Calculations on lithium iron sulfide (Li2FeS2) (space group P21/m) with r²SCAN yield a theoretical VBM–CBM gap of 0.19 eV.

Calculations on uranium tetraaluminide (UAl4) (space group Imma) with r²SCAN yield a theoretical VBM–CBM gap of 0.00 eV.

With HSE, we obtain for LiRbSb2O6 (space group P-31m) a theoretical VBM–CBM gap of 4.91 eV.

Calculations on cubic strontium fluoride with HSE yield a theoretical VBM–CBM gap of 9.02 eV.

With DD-r2SCANH with spin-orbit coupling, we obtain for SrBeScF7 (space group P21/m) a theoretical VBM–CBM gap of 13.03 eV.

Calculations on sodium zinc orthosilicate (Na2ZnSiO4) (space group Pc) with HSE yield a theoretical VBM–CBM gap of 5.06 eV.

Calculations on PtSr2GeO6 (space group I4/m) with HSE yield a theoretical VBM–CBM gap of 1.71 eV.

With r2SCAN+rVV10, we obtain for Bi2O2IBr (space group P4mm) a theoretical VBM–CBM gap of 1.85 eV. In the lab, Bi2O2IBr (alloy, P4/nmm) shows a band gap of 1.81 eV (diffuse-reflectance absorption edge).

Calculations on SbBO3 (space group R3c) with HSE yield a theoretical VBM–CBM gap of 4.66 eV.

With HSE, we obtain for Ca2GeSiN4 (space group I-4) a theoretical VBM–CBM gap of 5.05 eV.

Calculations on FeTh2Se5 (space group C2/c) with r²SCAN yield a theoretical VBM–CBM gap of 0.90 eV.

Calculations on MgSrSbH (space group P3m1) with HSE yield a theoretical VBM–CBM gap of 2.04 eV.